crystal, space group, case, method, remark, calculated smallest direct gap [eV], observed
rhombohedral Na2H6SnO6, R-3, "atomically thin sheet, layer count 2", r²SCAN+D3(BJ), -, 4.362, -
rhombohedral SnPb4Se5(11-20) surface, R-3m, t_film = 6.6 Å, r²SCAN, doubtful: the gap is so narrow that the bands may be crossed or inverted, 0.120, -
Na2Se, -, "(110) film, about 10 Å thick", r²SCAN, -, 2.621, -
tetragonal barium peroxide(110) surface, I4/mmm, t_film = 13.3 Å, HSE06@PBE, "doubtful: the cell, or its vacuum, may be too small for this result", 3.851, -
trigonal AlBN2(11-20) surface, P3m1, t_film = 7.1 Å, HSEsol, -, 3.712, -
chalcopyrite copper indium sulfide, -, -, r²SCAN, -, 0.386, band gap = 1.53 eV (chalcopyrite)
3C-SiC, F-43m, "(110) surface, 12.3 Å film, hydrogen-capped", GGA-PBEsol, -, 1.694, "bulk SiC (3C, F-43m): smallest direct gap = 6.0 eV (298 K)"
InGaSe2, R3m, "sheet, 3 layers", HSE06@PBE, -, 1.396, -
PbSiC2, P63mc, -, HSE06@PBE, -, 1.365, -
monoclinic GeSiO4, Pc, -, PBE0@PBE, -, 7.360, -
AgCu3O2, R-3m, "(0001) surface, 6.1 Å film", HSE, -, 2.268, -
hexagonal sodium bismuthide(10-10) surface, P63/mmc, t_film = 4.7 Å, HSE, -, 0.600, "Na3Bi (P63/mmc): band gap = 0.36 eV (film, 1 layer, 5 K, scanning tunnelling spectroscopy)"